Calculated properties

crystal & space group & system & theory & remark & result & lab value \\
\hline
Mg$_{3}$Cu$_{2}$ & P4$_{2}$/mnm, #136 & - & r²SCAN & - & net magnetic moment μ 0.00 μ_B/atom & - \\
Cd$_{8}$Be$_{3}$O$_{11}$ & Cc, #9 & - & G0W0 with spin-orbit coupling & - & calculated electronic band gap 2.14 eV & - \\
SrZr3N4 & C2/m & - & r²SCAN & - & shear modulus G 138 GPa; Young's modulus 333 GPa & - \\
Cu2ZnGeO4 & I-42d & - & HSE & - & atomic volume 14.1 Å³ per atom & - \\
K$_{2}$Si$_{2}$H$_{7}$ & R3, #146 & - & DD-RSH-CAM & - & calculated difference between the lowest direct and fundamental band gaps (E$_{dir}$ − E$_{g}$) in DD-RSH-CAM 0.17 eV & - \\
Be$_{2}$SiO$_{4}$ & I$\bar{4}$2d, #122 & - & HSE & - & calculated electronic band gap 8.04 eV & Be2SiO4 (R-3): band gap = 8.5 eV (single crystal, 300 K, estimate from VUV reflection and luminescence excitation spectra) \\
BaAuH & P4/nmm, #129 & - & HSE & - & calculated minimum direct energy gap 1.23 eV; calculated band gap including spin-orbit coupling 1.09 eV & - \\
PtIn$_{16}$Sb$_{15}$ & I$\bar{4}$m2, #119 & (100) slab & r²SCAN & - & non-dissociative CH$_{4}$ adsorption energy with the r2SCAN functional -0.14 eV & - \\
RbSc$_{3}$Ru$_{2}$Sn & I4/mmm, #139 & - & r²SCAN & - & atomic volume 24.0 Å³ per atom & - \\
Nd$_{3}$TaO$_{7}$ & Cmcm, #63 & - & HSE & - & E$_{f}$ -3.42 eV/atom & - \\
MgPt4Sn7 & P-43m & (221) surface & r²SCAN & - & surface energy γ 0.77 J/m^2 & - \\
TiTaFeCoAs$_{2}$ & Pmn2$_{1}$, #31 & - & r²SCAN & - & B$_{0}$ 193 GPa & - \\
NaCu$_{3}$Pt$_{4}$O$_{12}$ & Im$\bar{3}$, #204 & - & r²SCAN & the magnetic order is undecided & net magnetic moment μ 0.00 μ_B/atom & - \\
YCoSi$_{2}$ & P6$_{3}$/mmc, #194 & (10$\bar{1}$3) slab, spin-restricted & r²SCAN & - & surface energy γ 1.75 J/m^2 & - \\
Na$_{3}$Li$_{3}$BeS$_{4}$ & P6$_{3}$mc, #186 & - & HSEsol & - & calculated electronic band gap 4.44 eV & - \\
LaAl2N3 & Cmc21 & - & GGA-PBEsol & - & atomic volume 13.1 Å³ per atom & - \\